{"compound": "AcSr2NaSe4", "space_group": "P2/m", "method": "DSH", "computed band gap [eV]": 3.09}
{"compound": "ScPdCuGe2", "space_group": "I-4m2", "system": "-3.6% biaxial strain in the (001) plane, other dimensions held", "method": "DFT-HSE06", "computed band gap [eV]": 0.00}
{"compound": "CuSr2LiO4", "space_group": "P4/mmm", "system": "in the LiSr2AgO4 lattice", "method": "HSE03+SOC", "computed band gap [eV]": 1.55}
{"compound": "TaTiW8", "space_group": "P-1", "method": "DFT-PBEsol", "computed band gap [eV]": 0.00}
{"compound": "Bi3Al3Cd3SeS2", "space_group": "Cm", "system": "in the Cd3Ga3Bi3SeS2 lattice", "method": "DFT-PBEsol", "computed band gap [eV]": 0.00}
{"compound": "Au3Na2KSbP", "space_group": "R3m", "system": "-0.8% (0001) biaxial strain", "method": "SOGGA11-X", "computed band gap [eV]": 2.03}
{"compound": "ordered MoS0.75Se0.25Te", "space_group": "P3m1", "method": "DFT-HSE06", "computed band gap [eV]": 0.00}
{"compound": "WNbSiC3", "space_group": "P3m1", "method": "HISS+SOC", "computed band gap [eV]": 0.00}
{"compound": "ScYCO", "space_group": "P63mc", "system": "in the YAlCO lattice", "method": "WC", "computed band gap [eV]": 1.56}
{"compound": "SnAlSrH", "space_group": "P3m1", "method": "DFT-HSE06", "computed band gap [eV]": 1.06}
{"compound": "scheelite-type MoSrO4", "method": "vdW-DF-cx", "computed band gap [eV]": 3.69}
{"compound": "Zn3S2Te", "space_group": "I-4m2", "method": "TASK", "computed band gap [eV]": 2.59}
{"compound": "Si2GeSn", "space_group": "Cm", "method": "DFT-PBEsol", "computed band gap [eV]": 0.00}
{"compound": "Al4SiC4", "space_group": "P63mc", "system": "ε = +2.25% along [11-20], all other strain components zero", "observed": "unstrained Al4SiC4 (hexagonal, P63mc): band gap = 2.4 eV (single crystal, UV-Vis-NIR transmittance)", "method": "DFT-PBEsol", "computed band gap [eV]": 0.85}
{"compound": "Mn2TiO6", "space_group": "P-31m", "method": "DD-RSH-CAM", "remark": "not the ground state", "computed band gap [eV]": 2.86}
{"compound": "ZrSnPtS6", "space_group": "Cm", "method": "rVV10", "computed band gap [eV]": 0.92}
{"compound": "CsRbHfBr6", "space_group": "I-4", "method": "DD-r²SCANH+SOC", "computed band gap [eV]": 5.62}
{"compound": "HgCs2Rb2P2", "space_group": "R-3m", "method": "DFT-HSE06", "computed band gap [eV]": 1.43}
{"compound": "MoCu2Au2", "space_group": "P-3m1", "method": "rev-vdW-DF2", "computed band gap [eV]": 0.00}
{"compound": "SnZrSe3Te", "space_group": "P3m1", "system": "in the ZrTiSe3Te lattice", "method": "mBEEF", "computed band gap [eV]": 0.00}
{"compound": "GaZn2LiSe4", "space_group": "I-42m", "method": "DD-PBE0", "computed band gap [eV]": 2.67}
{"compound": "Si3Ge2Sn", "space_group": "I-4m2", "system": "-3.6% uniaxial strain parallel to [001]", "method": "revM06", "computed band gap [eV]": 1.55}
{"compound": "AlV2", "space_group": "Cmcm", "method": "AM05", "computed band gap [eV]": 0.00}
{"compound": "Ga2NiZr6", "space_group": "P-62m", "system": "at 2 GPa", "method": "OFR2", "computed band gap [eV]": 0.00}